Computed values

PBE+D3(BJ) run on NbW3S3Se5 in Cm, uniaxially strained by -1.5% along [001] finished: a-axis length = 25.61 Å, length of lattice vector b = 3.278 Å, lattice parameter c = 5.571 Å, density = 8.245 g/cm^3, ⟨dNN⟩ = 2.463 Å, d_min(S–first shell) = 2.401 Å
GGA-PBEsol run on CdZnO2 in P3m1, -1.5% equibiaxial strain in (0001) finished: a-axis length = 3.329 Å, lattice parameter c = 5.718 Å, density = 6.349 g/cm^3, ⟨dNN⟩ = 2.010 Å, d_min(Zn–first shell) = 1.932 Å, longest center-to-vertex distance in the Zn coordination polyhedron = 2.018 Å
r²SCAN run on YNbO4 in P-4m2, external pressure of 15 GPa finished: a-axis length = 3.506 Å, lattice parameter c = 5.214 Å, density = 6.367 g/cm^3, ⟨dNN⟩ = 2.083 Å, d_min(Nb–first shell) = 2.013 Å, longest center-to-vertex distance in the Nb coordination polyhedron = 2.013 Å [measured: YNbO4 (C2/c) at ambient pressure: density = 5.52 g/cm³]
GGA-PBE run on CoO in Cmc21 finished: a-axis length = 3.197 Å, lattice parameter c = 5.297 Å, density = 5.474 g/cm^3, ⟨dNN⟩ = 1.935 Å [measured: CoO (fcc, Fm-3m): density = 6.45 g/cm³]
GGA-PBE run on Mg2Cd2Se3Te in Cm, +2.4% equibiaxial strain in (001) finished: a-axis length = 14.94 Å, length of lattice vector b = 4.513 Å, lattice parameter c = 7.411 Å, density = 4.340 g/cm^3, ⟨dNN⟩ = 2.664 Å, d_min(Mg–first shell) = 2.618 Å
PBE+U run on Ba6Ru2CoO12 in Cm finished: a-axis length = 17.26 Å, length of lattice vector b = 5.764 Å, lattice parameter c = 7.245 Å, lattice angle β of the conventional cell = 113.4 degrees
GGA-PBEsol run on Sr6CN2S in P4/mmm finished: a-axis length = 4.937 Å, lattice parameter c = 9.993 Å, density = 4.075 g/cm^3, ⟨dNN⟩ = 2.669 Å
GGA-PBE run on Hf4CN3 in Pmmm, uniaxially strained by +2.4% along [001] finished: a-axis length = 3.206 Å, length of lattice vector b = 4.538 Å, lattice parameter c = 6.618 Å, density = 13.25 g/cm^3, ⟨dNN⟩ = 2.269 Å, d_min(Hf–first shell) = 2.269 Å
PBE+D3(BJ) run on GaS in R-3m finished: a-axis length = 3.616 Å, lattice parameter c = 23.08 Å, density = 3.880 g/cm^3, ⟨dNN⟩ = 2.358 Å, d_min(Ga–any atom) = 2.358 Å [measured: a = 3.605, c = 23.45 Å (3-layer polytype, powder X-ray diffraction); GaS (hexagonal (lamellar), P63/mmc): density = 3.86 g/cm³]
GGA-PBE run on BiSbO4 in P-4m2 finished: a-axis length = 3.690 Å, lattice parameter c = 5.861 Å, density = 8.215 g/cm^3, ⟨dNN⟩ = 2.182 Å
GGA-PBE run on Ba2OI2 in Cmmm, uniaxially strained by -1% along [010] finished: a-axis length = 6.218 Å, length of lattice vector b = 14.85 Å, lattice parameter c = 3.894 Å, density = 5.030 g/cm^3, ⟨dNN⟩ = 3.065 Å, d_min(Ba–first shell) = 2.623 Å
GGA-PBEsol run on rock-salt VC in Fm-3m finished: a-axis length = 4.119 Å, density = 5.982 g/cm^3, ⟨dNN⟩ = 2.060 Å [measured: a = 4.158 Å (cubic), density = 5.77 g/cm³ (face-centred cubic)]
rVV10 run on Mo3CrS4Se4 in P3m1 finished: a-axis length = 3.259 Å, lattice parameter c = 25.40 Å, density = 5.572 g/cm^3, ⟨dNN⟩ = 2.466 Å, d_min(Mo–first shell) = 2.436 Å, longest center-to-vertex distance in the Mo coordination polyhedron = 2.558 Å
PBE+U run on Mn3CrSiO7 in P6_3 finished: a-axis length = 8.054 Å, lattice parameter c = 4.974 Å
GGA-PBE run on ZrTiN2 in P4/mmm finished: a-axis length = 3.151 Å, lattice parameter c = 4.438 Å, density = 6.296 g/cm^3, ⟨dNN⟩ = 2.219 Å, d_min(Ti–first shell) = 2.219 Å, longest center-to-vertex distance in the Ti coordination polyhedron = 2.228 Å
GGA-PBEsol run on B2 FeCo finished: a-axis length = 2.799 Å, density = 8.690 g/cm^3, ⟨dNN⟩ = 2.424 Å [measured: a = 2.857 Å (CsCl type), density = 8.2 g/cm³ (wairauite)]
r²SCAN run on NaAuC2N2 in R-3 finished: a-axis length = 6.476 Å, lattice parameter c = 25.57 Å, density = 4.378 g/cm^3, ⟨dNN⟩ = 1.524 Å, d_min(Na–first shell) = 2.472 Å, longest center-to-vertex distance in the Na coordination polyhedron = 2.575 Å
GGA-PBE run on HfZrSnS6 in P3m1 finished: a-axis length = 4.474 Å, lattice parameter c = 11.33 Å, density = 4.909 g/cm^3, ⟨dNN⟩ = 2.639 Å, d_min(Sn–first shell) = 2.888 Å, longest center-to-vertex distance in the Sn coordination polyhedron = 2.891 Å
GGA-PBE run on w-BN in P63mc finished: a-axis length = 2.553 Å, lattice parameter c = 4.222 Å, density = 3.458 g/cm^3, ⟨dNN⟩ = 1.566 Å, d_min(N–first shell) = 1.566 Å, longest center-to-vertex distance in the N coordination polyhedron = 1.582 Å [measured: a = 2.55, c = 4.213 Å (w-BN, 298 K, X-ray structural analysis), density = 3.487 g/cm³ (wurtzite)]
GGA-PBE run on YPt2Si2 in I4/mmm finished: a-axis length = 4.191 Å, lattice parameter c = 9.879 Å, density = 10.24 g/cm^3, ⟨dNN⟩ = 2.558 Å
GGA-PBEsol run on GaAlO3 in Cm, uniaxially strained by +3% along [001] finished: a-axis length = 11.86 Å, length of lattice vector b = 2.983 Å, lattice parameter c = 5.894 Å, density = 4.768 g/cm^3, ⟨dNN⟩ = 1.835 Å, d_min(Ga–first shell) = 1.824 Å
PBE+D3(BJ) run on InVP2Br2 in P-6m2 finished: a-axis length = 3.667 Å, lattice parameter c = 11.75 Å, density = 4.702 g/cm^3, ⟨dNN⟩ = 2.601 Å, d_min(V–first shell) = 2.393 Å, longest center-to-vertex distance in the V coordination polyhedron = 2.393 Å
DFT-LDA run on PdPtCo2O4 in C2/m, -2% biaxial strain in the (010) plane finished: a-axis length = 11.57 Å, length of lattice vector b = 2.837 Å, lattice parameter c = 4.718 Å, density = 10.46 g/cm^3, ⟨dNN⟩ = 1.865 Å, d_min(Co–first shell) = 1.838 Å
GGA-PBE run on In2GaP3 in P3m1, +2% equibiaxial strain in (0001) finished: a-axis length = 4.188 Å, lattice parameter c = 9.980 Å, density = 4.298 g/cm^3, ⟨dNN⟩ = 2.499 Å, d_min(Ga–first shell) = 2.384 Å, longest center-to-vertex distance in the Ga coordination polyhedron = 2.517 Å